Computed values

The (100) surface of HfSnO4 [Cmmm] (13.5 Å film) was studied in DFT (LDA), where its electron affinity equals 6.35 eV. Within DFT (LDA), a neutral Se vacancy (VSe) in ordered Ti₀.₅Zr₀.₅SSe [P3̄m1, #164] (vs. pure elements, 24 atoms/cell) (remark: doubtful: it includes the strain energy of another functional's geometry) is found to have a formation energy of 3.30 eV. Within DFT-PBEsol, a (100) slab of ordered Sc₀.₅Ga₀.₅N [Pmn2₁, #31] (t_film = 5.0 Å) is found to have a surface energy of 1.58 J/m2. An In-for-Cd substitution (InCd) in Cd1 S4 Y2 [I4₁/amd, #141] (1 of 4 replaced) was studied in AM05 (remark: doubtful: it includes the strain energy of another functional's geometry), where its substitution energy equals 0.46 eV. ordered Zn₀.₂₅Cd₀.₇₅P₂ [C222, #21] was studied in DFT-PBEsol, where its volume equals 20.8 Å³/atom. The (111) surface of Cs2HfCl6 [Fm-3m] (6.0 Å film) was studied in HSE06@PBE, where its electron affinity equals 1.90 eV. Within SCAN, B3 C1 Ir6 Lu1 Y1 [P6̄m2, #187] (remark: doubtful: it includes the strain energy of another functional's geometry) is found to have a formation energy of -0.56 eV/atom. Within SCAN, HfNbN2 [P-3m1] is found to have a density of states within about 0.4 eV of the Fermi level of 0.241 states/eV per atom. Fe2 Ni1 Pt1 [Pmmm, #47] was studied in DFT-PBE, where its formation energy equals -0.14 eV/atom. Within PET-OMat-S (machine-learned potential), the (100) surface of Cd5S3Te2 [I-4m2] (4.4 Å film) is found to have a surface energy of 0.21 J/m2. Experimentally, the (110) surface of ZnSe (F-43m) has a surface energy of 0.6 J/m² ((110) face, fracture energy, fracture experiments). A (110) slab of zinc-blende ZnSe (t_film = 11.9 Å) was studied in PBE+D3, where its surface energy equals 0.59 J/m2. Within DFT-r2SCAN, a neutral Bi vacancy (VBi) (site 2 of 3) in α-Bi₂SeO₅ (32-atom simulation cell) is found to have a net spin moment of the cell of 1 μB and a largest spin moment on one atom of 0.638 μB. Measurements on the (110) surface of NiAl (Pm-3m) find a work function of 4.81 eV (CsCl structure (B2), (110) face, photoemission low-energy cutoff). Within DFT-PBEsol, a (110) slab of beta-nickel monoaluminide (t_film = 12.2 Å) is found to have a work function of 4.85 eV. A sheet of In2TeSe was studied in DFT-PBEsol (remark: doubtful), where its ionization potential equals 5.62 eV. Experiment gives C (graphene, P6/mmm) an ionisation energy of 4.6 eV (monolayer). A free-standing 2D crystal of graphite (carbon) [P6₃/mmc, #194] (thickness of 4 layers) was studied in DFT (LDA), where its ionization potential equals 4.76 eV. The (001) surface of rock-salt InN [Fm-3m] (7.0 Å film) was studied in WC (remark: doubtful: it includes the strain energy of another functional's geometry), where its surface energy equals 0.91 J/m2. Within DFT (LDA), a free-standing 2D crystal of ordered Al₀.₅Ga₀.₅Te₀.₅Se₀.₅ (remark: doubtful: the cell and its end members may not have kept one structure) is found to have an energy of mixing from Al2TeSe and Ga2TeSe as such sheets of -4.246 meV/atom. Within r2SCANh, a neutral S vacancy (VS) in hexagonal lanthanum oxysulfide (30-atom simulation cell) is found to have a calculated widest gap near the Fermi level of 2.876 eV and a calculated gap between filled and empty levels of 0.951 eV. Within DFT-HSE06, the (001) surface of LiAlO2 [P41212] (9.4 Å film) is found to have a calculated smallest direct gap of 5.460 eV. N substituting for O (site 4 of 4) in BaSrTi2O6 [Pm] (1 in 18) was studied in DFT-PBEsol (remark: doubtful), where its net spin moment of the cell equals 1 μB. A (010) slab of ordered Ga₀.₅Al₀.₅As [Pmc2₁, #26] (t_film = 6.9 Å) was studied in PBE0@PBE, where its calculated band gap equals 2.73 eV. Ir1 Si2 Ti1 [P2₁/m, #11] was studied in PET-OMat-S (machine-learned potential), where its volume equals 14.4 Å³/atom. Within DFT-r2SCAN, the (001) surface of Ta4InTe4Se4 [F-43m] (5.6 Å film) is found to have a surface energy of 0.32 J/m2. wurtzite germanium carbide [P6₃mc, #186] was studied in DFT-r2SCAN, where its calculated smallest direct gap equals 3.298 eV.